Simulation summary

formula & space group & case & method & remark & calculated VBM–CBM gap [eV] & experimental value \\
\hline
La$_2$Si$_2$O$_7$ & C2/m & - & vdW-DF-cx & - & 4.66 & - \\
AlVO4 & Cmcm & - & HSE06 hybrid DFT & - & 4.83 & - \\
ordered PbSe$_{0.5}$Te$_{0.5}$ & - & two-dimensional structure, at the lattice parameters of Sn$_2$SeTe & sX-LDA & - & 0.87 & - \\
Mg$_3$LuTi$_2$N$_3$O$_3$ & C2/m & - & HSE06 hybrid DFT & - & 0.00 & - \\
beta-HgS & F$\bar{4}$3m & +2.4% uniaxial strain parallel to [110] & HLE16 & - & 0.60 & HgS (F-43m): optical gap 0.54 eV (film, absorption edge from transmission and reflection) \\
In$_2$Al$_2$NAs$_3$ & Amm2 & sheared by +6.75% between the [100] and [001] axes & optB88-vdW & - & 0.00 & - \\
LaBiO$_4$ & C2/c & -0.5% uniaxial strain parallel to [010] & HSE06 hybrid DFT & - & 2.62 & - \\
MoCo$_4$Pt & F$\bar{4}$3m & (001) biaxial strain, ε = +1% & r2SCAN meta-GGA & doubtful & 0.00 & - \\